Computed values

We ran DFT-r2SCAN on TiNbSrBaO₆ [Pmmm, no. 47] and found that its lattice constant a is 4.022 Å, its lattice constant b is 5.669 Å, its lattice constant c is 5.681 Å, its density is 5.920 g/cm³ and its mean distance to the nearest neighbour is 2.170 Å.

We ran optB88-vdW on VSiC₂ [P3m1, no. 156] (remark: doubtful: it includes the strain energy of another functional's geometry) and found that its formation energy is -0.07 eV per atom.

When Hf₂SrBaO₆ [P4/mmm, no. 123] (+3.6% shear strain between [110] and [001]) is calculated with DFT (LDA), the computed smallest direct gap is 3.667 eV.

We ran WC on PtCo₂Nb [P4/mmm, no. 123] and found that its net magnetic moment is 0.18 μB per atom.

When Mn₂Ca₂N [P4/mmm, no. 123] is calculated with DFT-PBE, the volume is 19.2 Å³ per atom.

Experiment gives TaSe2 (P63/mmc) a volume of 21.58 Å³/atom (diffraction). When TaSe₂ (tantalum(IV) selenide) [P6₃/mmc, no. 194] is calculated with optB88-vdW, the volume is 23.1 Å³ per atom.

Measurements on unstrained VB (Cmcm) find a volume of 9.43 Å³/atom (diffraction). When VB (vanadium monoboride) [Fm-3m, no. 225] (-2.25% uniaxial strain along [110]) is calculated with DFT (LDA), the volume is 9.2 Å³ per atom.

We ran DFT-PBEsol on Re2O4Cl5 [P1] (+1.5% biaxial strain in the (001) plane, other dimensions held) (remark: doubtful) and found that its hole mass (harmonic mean over directions) is 5.855 m_e.

When Al₄SbAs₃ [P-43m, no. 215] is calculated with DFT-PBE, the mean electron effective mass is 0.13 electron masses.

When SnGe [I-4m2] (+2% uniaxial strain along [110]) is calculated with GFN1-xTB (tight binding), the energy relative to the unstrained cell is 2.865 meV/atom and the uniaxial stress, positive in tension is 2.171 GPa.

We ran MEAM (force field) on Fe₃Mn [C2/m, no. 12] and found that its bulk modulus is 159 GPa.

We ran DFT-PBE on Pd₄Ba₂PAs₃ [P4mm, no. 99] (-1% biaxial strain in the (110) plane) and found that its strain normal to the (110) plane is 1.006 %.

When Bi₂AlSc [R-3m, no. 166] is calculated with DFT-PBE (remark: without LO-TO splitting), the highest zone-center phonon frequency is 178 cm⁻¹.

When a sheet of GeC (germanium carbide) (+1.6% uniaxial strain along a shortest lattice vector) is calculated with DFT-PBEsol, the energy relative to the unstrained cell is 4.856 meV/atom and the uniaxial stress, positive in tension is 2.248 N/m.

We ran AM05 on Tl₂ClBr [P4mm, no. 99] (remark: doubtful) and found that its mean electron effective mass is 0.23 electron masses.

We ran DFT-PBE on MnP-type nickel monogermanide (-1.5% uniaxial strain along [100]) and found that its density of states within about 0.2 eV of the Fermi level is 0.329 states/eV per atom, its energy relative to the unstrained cell is 1.587 meV/atom and its uniaxial stress, positive in tension is -2.094 GPa.

When AlGaAs₂ [P3m1, no. 156] (-2.4% biaxial strain in the (0001) plane, other dimensions held) is calculated with PBE+D3(BJ) (remark: without LO-TO splitting), the highest zone-center phonon frequency is 380 cm⁻¹.

As measured, AlN (phase not stated) has a band gap of 6.2 eV (extrapolated to 0 K, Varshni fit). We ran HSE06+D3(BJ) on layered hexagonal aluminium nitride [P6₃/mmc, no. 194] and found that its computed band gap is 4.72 eV.

Measurements on unstrained NiO (phase not stated) find a band gap of 4.0 eV (charge-transfer gap). We ran LDA+U on NiO [P4/nmm] (on the lattice of SnO) and found that its computed band gap is 0.00 eV.

When Ti₃C₂Si MAX phase is calculated with DFT-r2SCAN, the formation energy is -0.97 eV per atom.

We ran r2SCAN+rVV10 on MoSTe [R3m, no. 160] (remark: doubtful: it includes the strain energy of another functional's geometry) and found that its formation energy is -0.62 eV per atom.

When Zr₂PbBaO₆ [Pmm2, no. 25] is calculated with PBEsol+U, the computed band gap is 3.35 eV.

When a sheet of BiSbTe₃ (-1.5% biaxial strain in its plane) is calculated with DFT-PBEsol, the mean electron effective mass is 0.09 electron masses.

When unstrained TiN (Fm-3m) is measured, the volume is 9.49 Å³/atom (diffraction). We ran GFN1-xTB (tight binding) on rock-salt TiN [Fm-3m] (+2% biaxial strain in the (110) plane) and found that its volume is 9.4 Å³ per atom.